Calculated properties

## Fe3Co (space group Cmcm)
DFT (r2SCAN) results
log moment slope with log volume: 0.39
hydrostatic bulk modulus: 202 GPa

## Tl2SrUS4 (space group P2/m)
r2SCAN+rVV10 shifted to the HSE06 gap results
calculated onset above band gap: 0.70 eV
onset of direct absorption at 10 per μm: 3.25 eV
direct absorption at 589 nm: 0.00 per μm
efficiency of an ideal solar cell 0.5 μm thick by direct absorption: 6.4 %

## CsOsC3O3Cl3 (space group P2_1/c)
DFT (r2SCAN) results
volume: 23.8 Å³/atom
experiment: volume = 22.81 Å³/atom (diffraction)

## MgFeCl5 (space group C2/c)
r2SCAN+U+rVV10 results
energy of formation: -1.43 eV/atom

## MoPt2 (space group I4/mmm)
DFT (r2SCAN) results
absorption of a small sphere in water (400 to 700 nm): 11 μm²/μm³
absorption of a small sphere in water (700 to 1350 nm): 2.7 μm²/μm³

## SrAuScSe3 (space group Cmcm)
r2SCAN shifted to the HSE06 gap results
refractive index at long wavelengths: 2.84
electronic permittivity: 8.05
refractive index at 589 nm: 3.23
birefringence at long wavelengths: 0.186
birefringence at 589 nm: 0.271
onset of direct absorption at 1 per μm: 1.88 eV

## β-BiFeO3 (space group Pnma)
r2SCAN+U results
distance to the next valence band of its spin: 0.00 eV

## NaCeCdCl6 (space group P-31c)
r2SCAN+U results
volume: 28.2 Å³/atom

## BaCrPdAs2 (space group I-4m2)
DFT (r2SCAN) results
mean Bader charge (Ba): 1.35 e
mean Bader charge (Cr): 0.90 e
mean Bader charge (Pd): -0.40 e
mean Bader charge (As): -0.93 e

## Sc2CrHfS6 (space group R3)
DFT (r2SCAN) results
quadrupole coupling size (Hf): 688 MHz
highest NQR line (Hf): 146 MHz

## MnRhSi (space group P-62m)
DFT (r2SCAN) results
unscreened plasma energy of free electrons: 3.59 eV
least unscreened plasma energy over polarisations: 2.46 eV
lowest plasmon: 19.56 eV
sunlight absorbed by an opaque piece: 47 %
daylight through a 10 nm film: 26 %
width of hyperbolic range: 0.22 eV

## Na2Cu2NpSe4 (space group C2/m)
hybrid DFT (HSE06) results
calculated least direct gap: 1.33 eV

## PbEu2SnTe4 (space group P4/mmm), 119Sn nuclear gamma resonance (NGR) spectrum
r2SCAN+rVV10 results
isomer shift against CaSnO3 or SnO2 (Sn): 3.60 mm/s
quadrupole splitting (Sn): -0.09 mm/s
field gradient Vzz (Sn): 1.08 ×10²¹ V/m²
field gradient's asymmetry (Sn): 0.06

## Sr3Pt3Bi4 (space group I-43d)
r2SCAN+rVV10 results
states at Fermi level with spin-orbit coupling: 0.74 per eV per atom

## NaMg3(HPO4)2(PO4) (space group C2/c)
DFT (r2SCAN) results
hole mass (at 13° from [101]): 14 m_e
hole mass (at 21° from [10−1]): 28 m_e
hole mass (along b): 49 m_e

## La4CSeS2 (space group P2/m)
r2SCAN+rVV10 results
electrons per atom (filled shells, La 5d): 2.0
electrons per atom (filled shells, La 4f): 0.2
band centre from the Fermi level (filled shells, La 4f): -2.37 eV
electrons per atom (filled shells, C 2p): 3.2
band centre from the Fermi level (filled shells, C 2p): -1.43 eV
electrons per atom (filled shells, Se 4p): 4.4